α-UOF4: calculated and measured properties

Volume: calculated: r2SCAN+rVV10 15.59 Å³/atom; r²SCAN 16.23 Å³/atom | experiment: 15.56 Å³/atom (diffraction)
Lattice constant c: calculated: PBEsol 5.793 Å | experiment: 5.72 Å (rhombohedral, X-ray diffraction); 5.658 Å (diffraction)
Lattice constant a: calculated: PBEsol 13.33 Å | experiment: 13.22 Å (rhombohedral, X-ray diffraction); 13.095 Å (diffraction)